Calculated properties

Task: estimate the G0W0+BSE result for MgZnS2 (space group P3m1).
Answer: refractive index at 589 nm with excitons 2.273

Q: What does GAM give for Ta2GaC MAX phase (space group No. 194)?
A: The volume is 14.0 Å³/atom.

Task: estimate the MACE-MPA-0 (machine-learned potential) result for Pb2Mn2STe3 (space group No. 12) (remark: not the ground state).
Answer: formation energy -0.23 eV/atom

Task: estimate the HSE06 result for La2Au2AlInGa4 (space group No. 25).
Answer: calculated band gap 0.00 eV

Task: estimate the HISS result for the yttrium nickel aluminum germanide Y2Ni4AlGe3 (space group No. 115) (uniaxial strain ε = +3% along [100]).
Answer: density of states within about 0.2 eV of the Fermi level 0.413 states/eV per atom

Q: What does SevenNet-l3i5 (machine-learned potential) give for Na2Ga2SeTe3 (space group Fmm2) (-1.2% biaxial strain in the (010) plane)?
A: The energy relative to the unstrained cell is 1.329 meV/atom and the mean in-plane stress, positive in tension is -0.643 GPa.

Task: estimate the SevenNet-l3i5+D3(BJ) (machine-learned potential) result for geikielite (MgTiO3) (uniaxial strain ε = -3% along [0001]).
Answer: energy relative to the unstrained cell 6.279 meV/atom and uniaxial stress, positive in tension -6.481 GPa

Q: What does r²SCAN give for L12 Ni3Ge?
A: The formation energy is -0.24 eV/atom.
In the lab, Ni3Ge (Pm-3m) shows a formation enthalpy of -117 kJ/mol.

Q: What does optB86b-vdW give for the plutonium osmium germanide PuOs2Ge2 (space group No. 139)?
A: The net magnetic moment is 1.01 μB/atom.

Task: estimate the r²SCAN result for Pb5SnS5Se (space group Pm) (remark: doubtful: it includes the strain energy of another functional's geometry).
Answer: formation energy -0.62 eV/atom

Q: What does r2SCAN+D3(BJ) give for V2Sn3S6Se4 (space group No. 156)?
A: The lattice constant a is 3.595 Å, the lattice constant c is 29.77 Å, the density is 4.815 g/cm³, the mean distance to the nearest neighbour is 2.528 Å, the shortest distance from Se to its first shell of neighbours is 2.580 Å and the longest distance from Se to its first shell of neighbours is 2.649 Å.

Task: estimate the optPBE-vdW result for intermetallic Pt2Al (space group No. 62) (+2.4% equibiaxial strain in (010)).
Answer: density of states within about 0.4 eV of the Fermi level 0.369 states/eV per atom

Task: estimate the MACE-MPA-0 (machine-learned potential) result for intermetallic Ta5Cr2 (space group No. 12).
Answer: lowest optical phonon at the zone centre (negative if imaginary) 84.63 cm⁻¹

Q: What does optPBE-vdW give for intermetallic Y2Fe2In (space group No. 65) (-0.8% equibiaxial strain in (010))?
A: The density of states within about 0.2 eV of the Fermi level is 0.991 states/eV per atom, the energy relative to the unstrained cell is 1.271 meV/atom and the mean in-plane stress, positive in tension is -1.120 GPa.

Task: estimate the PBEsol result for MnAlGe (space group Pmmn) (spins 90° spiral).
Answer: calculated band gap 0.00 eV
Experiment gives MnAlGe (P4/nmm) a band gap of 0 eV (metallic, no gap).

Q: What does HSE06 give for the bismuth chromium fluoride BiCrF6 (space group No. 148)?
A: The volume is 16.5 Å³/atom.